Simulation summary

At the PET-OMat-S (machine-learned potential) level, Ni3Ga in I4/mmm shows a cell volume per atom of 11.4 Å³ per atom.
At the PBEsol level, hexagonal Ni2Pt2CoFe in P-6m2, no. 187 (P = 2 GPa) shows a cell volume per atom of 12.2 Å³ per atom.
According to r2SCAN, trigonal Mg2SnS3 in P3m1, no. 156 has a cell volume per atom of 25.7 Å³ per atom.
At the SevenNet-0 (machine-learned potential) level, rhombohedral Fe3VTa2 in R-3m, no. 166 (+1.5% isotropic strain within the (0001) plane) shows a cell volume per atom of 13.6 Å³ per atom.
According to optB86b-vdW, hexagonal Zn3S2Se in P63mc, no. 186 (P = 2 GPa) has a cell volume per atom of 20.3 Å³ per atom.
When HfO2 (Pbca) is measured, the volume is 11.04 Å³/atom (diffraction). According to PBEsol, orthorhombic hafnium oxide in Pbca, no. 61 has a cell volume per atom of 12.8 Å³ per atom.
According to BEEF-vdW, orthorhombic Co4Nb3Ge4 in Immm, no. 71 has a cell volume per atom of 14.1 Å³ per atom.
According to CHGNet 0.3.0+D3(BJ) (machine-learned potential), orthorhombic ordered Cd0.6Hg0.4S in Imm2, no. 44 (+0.75% isotropic strain within the (001) plane) has a cell volume per atom of 25.6 Å³ per atom.